Computed values

Formula	Symmetry	Functional	Remark	Mean atomic volume [Å^3/atom]	lab value
gallium antimonide (GaSb)	I-4m2	PBEsol	-	22.8	-
YNi4Si	Cmmm	r2SCAN	-	13.3	-
AgAu3In intermetallic	C2/c	HSE06	-	18.3	-
Hg2ZnSe3 (mercury zinc selenide)	P3m1	r2SCAN	-	27.2	-
LaNa2SSbTe3	Pm	PBEsol	-	30.3	-
C4HfSi2W	P3m1	PBEsol	-	12.1	-
GeLu2O7Sn	Imma	MACE-MPA-0 (machine-learned potential)	-	11.8	-
MoGaO3 (molybdenum gallium oxide)	C2/c	PBEsol	not the ground state	12.8	-
Hf5MoRu4 intermetallic	P4/mmm	PET-OMat-S (machine-learned potential)	-	17.3	-
AsSbTe3	Pnma	HSE06+D3	-	31.0	-
copper aluminum ditelluride (CuAlTe2)	P3m1	rev-vdW-DF2	-	28.5	-
Ti5Co4Al intermetallic	P4/mmm	MACE-MPA-0 (machine-learned potential)	-	13.8	-
Ni2Pt2AlSi7 (nickel platinum aluminum silicide)	Fmm2	r2SCAN	-	14.5	-
lacunar spinel V4GaSe8	F-43m	PBEsol	-	19.5	volume 20.02 Å³/atom (diffraction)
Mg4Pt4Rh4ScTi3	P-42m	HSE06	-	15.2	-
SrZn2In	R3m	PBEsol	-	24.3	-
SrCaZnAs2 (strontium calcium zinc arsenide)	Cmc21	r2SCAN+D4	-	24.8	-
SSb6Se3Te5	Cm	r2SCAN+D4	-	30.5	-
HfZr2ZnP	Cmc21	PET-OMAD-S (machine-learned potential)	-	19.2	-
Mg8Bi intermetallic	I4/mmm	SevenNet-0 (machine-learned potential)	-	23.9	-
BaV2CoO8 (barium vanadium cobalt oxide)	P-3	PBEsol	doubtful	13.5	-
Ti6Mo3WRh2 intermetallic	I4mm	PET-OMat-S (machine-learned potential)	-	15.5	-
Nb6Zn2Mg3In intermetallic	I4mm	r2SCAN	-	17.9	-
zircon-type scandium arsenate	I41/amd	r2SCAN	-	11.6	-